Computed values

According to DFT-PBEsol, monoclinic Na8Tl2ClF7Br2 [No. 6] has an average distance from Cl to its 6 nearest neighbors of 2.933 angstrom and an average distance from F to its 6 nearest neighbors of 2.506 angstrom.

At the DFT-PBEsol level, a (0 0 1)-oriented surface of cubic NiH [No. 225] (film thickness 11.2 Å) (remark: doubtful) shows a density of states N(E) averaged over approximately E_F ± 0.2 eV of 0.459 states/eV per atom.

At the DFT (LDA) level, the neutral Vac(Li) defect (site 1 of 3) in monoclinic Li2MnO3 (36-site supercell) (remark: doubtful) shows a total spin magnetic moment of the cell of 0.001 Bohr magnetons and a largest local magnetic moment (spin contribution) of 2.390 Bohr magnetons.

At the TASK level, the Sb(Si) defect (site 2 of 2) in monoclinic GeSi2N4 [No. 9] (substitution level 1/8) (remark: doubtful) shows a total spin magnetic moment of the cell of 1 Bohr magnetons.

According to DFT-PBEsol, the (110) surface of CdO [F-43m] (9.0 Å film) has a mean nearest-neighbor separation of 2.132 angstrom and a distance between the top and bottom atomic planes of the slab of 7.186 angstrom.

At the r²SCAN+rVV10 level, a (1 0 0)-oriented surface of B19 MoIr [No. 51] (film thickness 11.1 Å) (remark: doubtful: it includes the strain energy of another functional's geometry) shows a specific surface energy of 3.1 J/m².

At the MACE-MPA-0 (machine-learned potential) level, tetragonal Hf2TiC2O [No. 139] shows an E_f of -1.6 eV per atom.

According to DFT-r2SCAN, a (1 1 0)-oriented surface of tetragonal TiRu2Al [No. 123] (film thickness 6.4 Å) has a density of states N(E) averaged over approximately E_F ± 0.2 eV of 0.798 states/eV per atom.

At the rSCAN level, the (111) surface of vacancy-ordered double perovskite Rb2SnCl6 [Fm-3m] (17.5 Å film) shows an ionization potential (IP) of 7.3 eV.

At the rev-vdW-DF2 level, a (11-20)-oriented surface of trigonal LaYO3 [No. 156] (film thickness 5.7 Å) shows an E_vac − E_CBM of 1.7 eV.

At the r²SCAN+rVV10 level, a (1 1 0)-oriented surface of tetragonal CrB (film thickness 5.1 Å) (remark: doubtful) shows a work function of 5.1 eV. As measured, CrB (Cmcm) has a work function of 3 eV (thermionic emission).

At the GFN1-xTB (tight binding) level, a neutral Nb vacancy in NbWS4 [P-6m2] (24-atom cell) shows a density of states N(E) averaged over approximately E_F ± 0.4 eV of 0.491 states/eV per atom.

At the AM05 level, rhombohedral TiRh [No. 166] shows a cell volume per atom of 15 Å³/atom. Measurements on TiRh (P4/mmm) find a volume of 14.60 Å³/atom (diffraction).

At the DFT-PBEsol level, the As(S) defect (site 1 of 3) in triclinic Cd2SSe [No. 1] (substitution level 1/6) (remark: doubtful) shows a total spin magnetic moment of the cell of 0.441 Bohr magnetons and a largest local magnetic moment (spin contribution) of 0.093 Bohr magnetons.

At the RPBE+D3 level, a (11-20)-oriented surface of CuPt-ordered AlGaAs2 (film thickness 10.0 Å) (remark: doubtful: it includes the strain energy of another functional's geometry) shows a specific surface energy of 0.9 J/m².

According to DFT-PBE, monoclinic Y4Ga3AlN8 [No. 6] has a cell volume per atom of 15 Å³/atom.